C20H13Br2Sb (space group P-1, triclinic) by rVV10 (remark: doubtful: it relaxed to a cell whose proportions differ from the given one's by over 8%) → conduction-band effective mass 3.97 mₑ
C7H8S (space group P2_1, monoclinic) by HSE06+D3(BJ) → conduction-band effective mass 1.28 mₑ
CS2 (space group Pbcn, orthorhombic) by r2SCAN+D3(BJ) (remark: doubtful) → conduction-band effective mass 1.38 mₑ
Na3TeF (space group Pm-3m, cubic), (001) in-plane biaxial strain of +1.5% by GGA-PBEsol → conduction-band effective mass 0.23 mₑ
Cu5PO4Te (space group P4/nmm, tetragonal) by AM05 → conduction-band effective mass 0.25 mₑ
La2Zr2O7 (space group Fd-3m) by r2SCAN meta-GGA → conduction-band effective mass 1.09 mₑ
Cs4RbKP2 (space group P-6m2, hexagonal) by r2SCAN meta-GGA → conduction-band effective mass 0.21 mₑ
InAl5B2N8 (space group P3m1) by GGA-PBEsol → conduction-band effective mass 0.69 mₑ
Pb2Si3O8 (space group C2/m, monoclinic) by r2SCAN meta-GGA (remark: doubtful: it relaxed to a cell whose proportions differ from the given one's by over 8%) → conduction-band effective mass 1.00 mₑ
Ga4TeSe3 (space group Cm, monoclinic) by r2SCAN+D3(BJ) → conduction-band effective mass 0.18 mₑ
W3MoS8 (space group Imm2, orthorhombic), 8 GPa by r2SCAN+rVV10 (remark: doubtful) → conduction-band effective mass 0.47 mₑ
wurtzite ZnS, sheared by +1.2% between the [1-100] and [11-20] axes by r2SCAN meta-GGA → conduction-band effective mass 0.20 mₑ [experimental value: unstrained ZnS (P63mc): electron mass 0.28 m_e (experimental value quoted from Madelung's 1992 compilation)]
Ir2Sn2SeS (space group Pc, monoclinic), (010) in-plane biaxial strain of -1.2% by r2SCAN+rVV10+SOC → conduction-band effective mass 1.77 mₑ
LiNbIrTl (space group F-43m, cubic) by GGA-PBEsol → conduction-band effective mass 0.36 mₑ
CS14 (space group R-3m), +1.5% biaxial strain in the (0001) plane by DFT-LDA → conduction-band effective mass 0.71 mₑ
Ca5Se4Te (space group I4/m, tetragonal) by GGA-PBEsol (remark: doubtful) → conduction-band effective mass 0.37 mₑ
SnGeSi4N8 (space group I-4) by BEEF-vdW → conduction-band effective mass 0.40 mₑ
SnSeO5 (space group C2/c, monoclinic) by optB88-vdW → conduction-band effective mass 0.58 mₑ
C8H20Cl4Se2Sn (space group P21/c), at 0.5 GPa by SG4 → conduction-band effective mass 1.74 mₑ
Nb3TeI7 (space group P3m1) by r2SCAN+D3(BJ) → conduction-band effective mass 0.91 mₑ
HgF (space group I4/mmm, tetragonal) by r2SCAN+D3(BJ) → conduction-band effective mass 0.38 mₑ
BaPb4Te5 (space group Immm, orthorhombic) by r2SCAN meta-GGA (remark: doubtful) → conduction-band effective mass 0.17 mₑ
KIrS2 (space group R-3m, rhombohedral) by r2SCAN meta-GGA → conduction-band effective mass 0.42 mₑ
AlBN2 (space group Aem2, orthorhombic) by rev-vdW-DF2 → conduction-band effective mass 0.54 mₑ
Ca2OF2 (space group P-3m1, trigonal) by r2SCAN meta-GGA → conduction-band effective mass 0.48 mₑ
Mg4Be3S6Se (space group R3m, rhombohedral) by r2SCAN meta-GGA → conduction-band effective mass 0.42 mₑ
Cs2MoOBr5 (space group I4mm, tetragonal) by r2SCAN meta-GGA → conduction-band effective mass 1.75 mₑ
C4H4TlI3N2 (space group P-1), at 4 GPa by HSE06+D3(BJ) (remark: doubtful) → conduction-band effective mass 0.76 mₑ
CSe2 (space group P4_2/mnm, tetragonal) by r2SCAN+D3(BJ) (remark: doubtful) → conduction-band effective mass 1.07 mₑ
Ba2AlGaSn2H2 (space group P3m1, trigonal), uniaxially strained by +1.5% along [0001] by GLLB-SC → conduction-band effective mass 0.06 mₑ
AgCN (space group R3m), -1% biaxial strain in the (11-20) plane by GLLB-SC → conduction-band effective mass 0.74 mₑ
In2Ga2S3Te (space group Pm, monoclinic) by r2SCAN meta-GGA → conduction-band effective mass 0.36 mₑ